First-principles data

rhodium in Fm-3m, #225, unsupported 0.19-nm-thick nanosheet with (100) faces, made, 1 ML thick by RPBE on rescaled r²SCAN geometries (remark: not checked against measurements) => energy per atom relative to the bulk crystal at 0 K 2.055 eV atom⁻¹, surface excess energy based on nominal area at 0 K 2.22 J/m2
clean Cu(111) surface, C atom (in C5H5; bonded to H and 2 C, and to Cu of the surface; one of 4 alike) of reacted MgCp2 (split into C5H5Mg (on Cu) and C5H5 (on Cu)), at a coverage of 1.14/nm² by r²SCAN+rVV10 (remark: other products may be lower) => C–H bond length 1.08 Å, min. C-C bond distance 1.42 Å, longest C–C bond length 1.44 Å, adsorbate–surface C–Cu bond length 2.18 Å, perpendicular height above the outermost heavy atom of the adsorbate-free substrate 2.2 Å
H-decorated interface (8.2 H/nm²) between the Al and Al2 terminations of θ-CuAl2(110), sequence from the lowest layer up, close-packed atomic rows parallel to each other by DFT (PBEsol) (remark: the same calculation in r2SCAN missed its lab check; an idealized interface) => W_sep,min 1.87 J/m2
polar orthorhombic (Pca21) ZrO2 with Sc on 6.25% of the cation sites and compensating vacancies on 1.56% of the O sites, (001)-oriented film at +1% epitaxial strain, biaxial, one Zr30Sc2O63 special quasirandom structure, uniform switching in which polar layers become spacers and vice versa by HSE06 on r²SCAN+rVV10 geometries => computed band gap (at the transition state) 5.36 eV
amorphous InZnO_x (In/Zn = 1/2), hydroxyl's O at interstitial H (charge +1) by HSE06 ΔSCF on r²SCAN geometries (remark: a learned potential made the glass; without the cell's charged background, about 0.2 eV higher per unit of positive charge; some sites aren't minima in HSE06; some sites include a lasting rearrangement of the glass) => average O 1s binding energy shift of 8 sites with respect to the O average in the defect-free film 1.73 eV, Eb(O 1s, lowest of 8 sites) − Eb(O 1s, defect-free film mean) 1.22 eV, O 1s binding energy minus its mean over O atoms in the defect-free film, highest of 8 sites 2.42 eV
dissociation of adsorbed CH2N into CH2* and N* on Si-terminated t-MoSi2(112) (tetragonal) by r²SCAN+rVV10//rev-vdW-DF2 (remark: the same calculation in rev-vdW-DF2 missed its lab check; the surface itself rearranges) => forward activation barrier from the adsorbed reactant 0.90 eV
clean Ir(111) surface, C atom (bonded to H and 2 C, and to Ir of the surface) of intact adsorbed (1,3-cyclohexadiene)(methylcyclopentadienyl)iridium, at a coverage of 0.98/nm² by RPBE ΔSCF on r²SCAN+rVV10 geometries (remark: not checked against measurements; partly dissociated, with a bond stretched by over 18%) => core-level C 1s binding-energy shift (relative to C bonded to H, 2 C and Ir in gaseous Ir(MeCp)(chd), 1.42, 1.43 and 2.27 Å from its heavy neighbours, after adding the adsorbate-free surface's work function) -0.73 eV
baddeleyite (zirconia), point defect Ni_{Zr} by HSE06 hybrid DFT => nearest-neighbor Ni-O distance (charge state +2) 1.85 Å, Ni displacement from the ideal lattice site, charge state +2 0.44 Å, nearest-neighbor Ni-O distance (charge state +1) 1.86 Å, Ni displacement from the ideal lattice site, charge state +1 0.42 Å, nearest-neighbor Ni-O distance (charge state -1) 1.86 Å, Ni displacement from the ideal lattice site, charge state -1 0.34 Å
CrB-type nickel monoboride by rev-vdW-DF2 => average volume per atom 8.0 Å³/atom; vs observed: volume 8.02 Å³/atom (diffraction)
α-cristobalite SiO2(101) with 4.9 NH2/nm², reaction N-H* + Hf(NEtMe)4 → N-Hf(NEtMe)3* + HNEtMe (first ligand exchange), 1.63 nm² slab cell by HSE06-D3(BJ)//r²SCAN+rVV10 (remark: r2SCAN+rVV10 missed its lab check on barriers; the surface is metastable, as it has a lower form) => activation energy with respect to the adsorbed reactant 0.62 eV, apparent activation energy (TS relative to the separated reactants) -0.41 eV, ΔE‡_rev (adsorbed products) 0.54 eV, maximum uphill energy along the full pathway through desorption, from any state to any later one 0.62 eV
InF3(01-12), ligand transfer F* + SiCl2(CH3)2 → Cl* + SiFCl(CH3)2, which hands Cl to a top In atom (originally bonded to 6 F), lateral cell area of 1.17 nm² by ωB97M-V//r²SCAN+rVV10 (remark: not checked against measurements) => E_ads before reaction (negative = bound) -0.50 eV, E_rxn, isolated reactants to isolated products -0.79 eV, E(adsorbed products) − E(separated reactants) -1.23 eV, reaction energy of the product desorption step 0.45 eV
amorphous oxide with a metal composition of In:Ga:Zn = 2:1:1, In atom (with a share of the trapped electrons; neighbours O at 2.17, 2.30, 2.33, 2.36 and 2.43 Å; nearest metal Ga at 2.76 Å; 2.96 Å from the defect) at interstitial H (charge -1; as a hydroxyl; nearest metals Zn at 2.5 Å, Ga at 2.8 Å, In at 2.8 Å, In at 3.0 Å and In at 3.0 Å) by r2SCAN meta-GGA (remark: not checked against measurements; a learned potential made the glass; it may ionize in a larger cell; metals trap two of the electrons, and in HSE06 such forms are almost never as stable as charge +1; without the cell's charged background, about 0.2 eV higher per unit of positive charge; with the core hole its sign may differ) => In 1s BE shift (initial state only) vs. mean In BE of the defect-free film 0.37 eV, initial-state ΔBE(In 1s) vs. the same atom without the defect 0.08 eV
InGaZnO4 quenched into the amorphous state at 3 K ps⁻¹, O atom (bonded to 2 In and 2 Zn; 2.58 Å from the defect) at interstitial H (charge -1; as H on metal; nearest metals Zn at 1.6 Å, Zn at 1.9 Å, In at 2.5 Å, Zn at 2.7 Å and In at 2.8 Å) by r2SCAN meta-GGA (remark: not checked against measurements; a learned potential made the glass; usually not the lowest form at this charge; includes a lasting rearrangement of the glass; without the cell's charged background, about 0.2 eV higher per unit of positive charge; with the core hole its sign may differ) => O 1s BE shift (initial state only) vs. mean O BE of the defect-free film 0.00 eV, initial-state ΔBE(O 1s) vs. the same atom without the defect -0.12 eV
anosovite-type tantalum(V) nitride, point defect Cu_{i}, best-case growth conditions for incorporation, μ_Cu = 0 eV with the elemental standard state as zero by r²SCAN with HSE06 band edges (remark: a lower state may be missing; not checked against measurements) => formation energy in the +3 charge state with the Fermi level at the valence band maximum -1.67 eV, formation energy in the +2 charge state with the Fermi level at the valence band maximum -1.34 eV, formation energy in the +1 charge state with the Fermi level at the valence band maximum -0.77 eV, defect formation enthalpy with the Fermi energy at midgap 0.37 eV
CH3 surface species on an Al3Ti(110) slab with aluminum termination by rev-vdW-DF2 => smallest bond length between C of the adsorbate and Al of the surface 2.01 Å, intra-adsorbate C–H bond length 1.10 Å
monoclinic HfO2 in P21/c, Mg on Hf's site next to a vacancy of O, charge -1, spin 1/2, on the O site with 3 Hf at a mean 2.08 Å, about C1 symmetry, nucleus: O with 3 Hf at 2.08 to 2.21 Å and 1 Mg at 2.33 Å, 4.43 Å from the atom with the most spin by HSE06 hybrid DFT => integrated p spin density inside the atomic PAW sphere 0.016 electrons